DFT results

monoclinic Ge₂HfSi₂Zr [C2] by PBE → cell volume per atom 17.3 Å3/atom
Fe3CoMn3 [Cm], +1% biaxial strain in the (100) plane by PBEsol (remark: doubtful) → cell length a 7.598 angstrom, cell parameter along the b axis 3.470 angstrom, cell parameter along the c axis 5.448 angstrom, mass density 9.151 g/cm3, mean distance to the closest neighbouring atom 2.404 angstrom, shortest Mn–neighbor distance in the first coordination shell 2.398 angstrom
westerveldite (iron monoarsenide), shear strain of +3.6% between the [001] and [100] directions by PET-OMat-S (machine-learned potential) → total energy per atom referenced to zero strain 6.310 meV atom⁻¹, σ_shear 4.168 GPa
tetragonal AlPrSn [I4₁md] by SevenNet-0 (machine-learned potential) (remark: without LO-TO splitting) → highest phonon wavenumber at q = 0 (without LO–TO splitting) 315 cm⁻¹
trigonal calcium digermanide [P-3m1] by MACE-MPA-0 (machine-learned potential) → Debye temperature from elastic constants 290.3 K
trigonal BiGaO₄ [P3₁21], under biaxial strain of -3% in the (0001) plane by PBE → total energy per atom referenced to zero strain 4.116 meV atom⁻¹, average in-plane stress (tensile positive) -1.059 GPa
hexagonal AlFe₃SiY [P6₃/mmc] by PBE → near-Fermi-level density of states (DOS, window half-width ≈ 0.4 eV) 0.767 states/eV per atom, spin polarisation of the electronic states near the Fermi level -39.32 %, maximum site-projected spin moment 1.732 Bohr magnetons
HfSSe [P3m1] by MS2 (remark: doubtful: it includes the strain energy of another functional's geometry) → E_form -1.50 eV atom⁻¹
Pb2HfTiO6 [I4mm], at 7.5 GPa by r2SCAN → cell length a 5.613 angstrom, cell parameter along the c axis 8.078 angstrom, mass density 9.613 g/cm3, mean distance to the closest neighbouring atom 2.049 angstrom, shortest O–neighbor distance in the first coordination shell 1.841 angstrom, longest O bond length in the first coordination shell 2.079 angstrom
cubic cobalt metal [Fm-3m] by MEAM (force field) → Hill shear modulus 88.48 GPa, E_VRH 230.6 GPa, energy relative to hcp 3.62 meV atom⁻¹, ν (Hill average) 0.303, polycrystalline longitudinal sound velocity 5.946 km s⁻¹, transverse elastic wave velocity in the polycrystal 3.162 km s⁻¹ [measured: Young's modulus 199.7 GPa (β (fcc), 298 K), Poisson's ratio 0.337 (β (fcc), 298 K); Co (P63/mmc): longitudinal speed of sound 5.827 km/s (298 K), transverse speed of sound 3000 m/s; Co (hcp, P63/mmc): shear modulus 75.8 GPa]
tetragonal BrCl₃Cs₂Rb₂ [P4mm], under biaxial strain of +1.6% in the (100) plane by r2SCAN → average high-frequency dielectric constant 2.572
rhombohedral Al₂O₆ScY [R3] by LDA → effective mass of electrons 0.72 m₀
TiPt2Se6 [P-3m1] by PBE+D3(BJ) → near-Fermi-level density of states (DOS, window half-width ≈ 0.2 eV) 0.274 states/eV per atom
GeSb2Se2Te2, sheet, +1.5% uniaxial strain along a shortest lattice vector, other dimensions held by rVV10 → total energy per atom referenced to zero strain 1.201 meV atom⁻¹, uniaxial stress (tension positive) 1.187 N/m
SiSn [P63mc] by PBEsol → c44 30.65 GPa, ν (Hill average) 0.244, empirical Vickers hardness estimate 5.809 GPa, polycrystalline longitudinal sound velocity 5.004 km s⁻¹, transverse elastic wave velocity in the polycrystal 2.912 km s⁻¹, Debye temperature from elastic constants 321.1 K
hexagonal MoPtTe₄ [P-6m2], under biaxial strain of -2% in the (0001) plane by rev-vdW-DF2 (remark: doubtful) → total energy per atom referenced to zero strain 3.897 meV atom⁻¹